We ran GW (G₀W₀@PBE) on marcasite-type RuAs2 (Pnnm) (+1.5% uniaxial strain along [010]) and found that its calculated band gap Eg is 0.77 eV. In the lab, unstrained RuAs2 (Pnnm) shows a band gap of 0.69 eV (powder, temperature-dependent resistivity).
When AgLuPF (R3m) (at 4 GPa) is calculated with PBE+D3(BJ), the calculated band gap Eg is 0.46 eV.
We ran DFT-PBE on HfAl2BaO6 (I-42m) (on the lattice of SrAl2HfO6) and found that its calculated band gap Eg is 3.50 eV.
We ran WC on PtCoSi2 (P4mm) and found that its calculated band gap Eg is 0.00 eV.
We ran BLYP on Al6Co2RhRu3 (Cmmm) (+0.8% biaxial strain in the (001) plane) and found that its calculated band gap Eg is 0.00 eV.
We ran LDA (VWN) on Nb2TiHf2N5 (Immm) (+2.25% biaxial strain in the (010) plane, other dimensions held) and found that its calculated band gap Eg is 0.00 eV.
When MgCaGeSe3 (P-6) is calculated with DFT (LDA), the calculated band gap Eg is 0.00 eV.
We ran HSE06@PBE on NbTaNa2O6 (Pmm2) (at 3 GPa) and found that its calculated band gap Eg is 3.89 eV.
When Mn2O3 (Ia-3) (+0.75% uniaxial strain along [001]) is calculated with DFT-PBEsol, the calculated band gap Eg is 0.00 eV. In the lab, Mn2O3 (Ia-3) shows a band gap of 1.4 eV (film, optical absorptance).
We ran SCAN on SiGe (P3m1) (+1.2% uniaxial strain along [11-20]) and found that its calculated band gap Eg is 0.47 eV. Measurements on Si0.5Ge0.5 (alloy, amorphous) find an optical gap of 1.45 eV (film, hydrogenated a-Si,Ge:H, about 50 at.% Ge, glow discharge, Tauc plot).
We ran RPBE on Ba3SiSe (P3m1) and found that its calculated band gap Eg is 0.47 eV.
When Fe4PtNi5 (P2/m) (-3% biaxial strain in the (100) plane) is calculated with DFT-PBEsol, the calculated band gap Eg is 0.00 eV.
We ran DFT-PBEsol on AlSc2LaO6 (R32) and found that its calculated band gap Eg is 3.40 eV.
We ran DFT (LDA) on FeTlCs2F6 (Fm-3m) (+1.12% shear strain between [110] and [001]) (remark: doubtful: the gap is so narrow that the bands may be crossed or inverted) and found that its calculated band gap Eg is 0.09 eV.
We ran PW91 on BiFeZr2Te2 (P-4m2) (+3% biaxial strain in the (001) plane) and found that its calculated band gap Eg is 0.00 eV.
When wurtzstannite copper zinc tin sulphide is calculated with DFT-PBE (remark: doubtful: the gap is so narrow that the bands may be crossed or inverted), the calculated band gap Eg is 0.08 eV.
We ran DFT (LDA) on wurtzite gallium mononitride (P63mc) and found that its calculated band gap Eg is 2.15 eV. Measurements on it find a band gap of 3.5 eV (2H, 2 K, gap at Gamma).
When rock-salt barium monotelluride (+2.4% uniaxial strain along [001]) is calculated with GW (G₀W₀@PBE), the calculated band gap Eg is 2.68 eV.
We ran HSE06@PBE on Bi2ZnBa2 (Ibam) (remark: doubtful: the step to a band edge, which was taken from another method's bands, may not hold here) and found that its calculated band gap Eg is 0.49 eV.
We ran HSE06@PBE on GaAl4InN6 (P3m1) and found that its calculated band gap Eg is 2.74 eV.
When hafnium zirconate (C2/m) (C2/m order with 75% unlike pairs) is calculated with TPSS, the calculated band gap Eg is 4.26 eV.
We ran PBE+D3 on BiSb7Te12 (R3m) and found that its calculated band gap Eg is 0.00 eV.
We ran DFT-HSE06 on TiZrHf2O8 (P-4m2) and found that its calculated band gap Eg is 3.74 eV.
We ran DFT-PBE on cubic NaTaO3 (Pm-3m) (-1.5% uniaxial strain along [001]) and found that its calculated band gap Eg is 2.27 eV. As measured, unstrained NaTaO3 (perovskite, Pnma) has a band gap of 4.0 eV (powder, diffuse reflectance).
When rock-salt CsCl (Fm-3m) is calculated with HSE06@PBE, the calculated band gap Eg is 6.17 eV. Measurements on CsCl (Pm-3m) find a band gap of 8.3 eV.
When barium metatitanate (Amm2) is calculated with DFT-HSE06, the calculated band gap Eg is 3.51 eV. In the lab, BaTiO3 (tetragonal, P4mm) shows a band gap of 3.2 eV.
We ran GW (G₀W₀@PBE) on BiSc3O6 (R3) and found that its calculated band gap Eg is 4.11 eV.
We ran PBE+D3(BJ) on Hf2ZrS6 (C2/m) (+3% biaxial strain in the (001) plane, other dimensions held) and found that its calculated band gap Eg is 0.97 eV.
We ran DFT-r2SCAN on Na3AsS4 (P-43m) and found that its calculated band gap Eg is 3.14 eV.
When LiBiZr2Se6 (Pmm2) is calculated with PBE0, the calculated band gap Eg is 1.74 eV.
When t-zirconium(IV) oxide is calculated with DFT-PBE, the calculated band gap Eg is 4.06 eV. Measurements on it find a band gap of 5.8 eV (tetragonal).
We ran PBE0 on Al2BiScO6 (R3) (remark: doubtful: the step to a band edge, which was taken from another method's bands, may not hold here) and found that its calculated band gap Eg is 4.97 eV.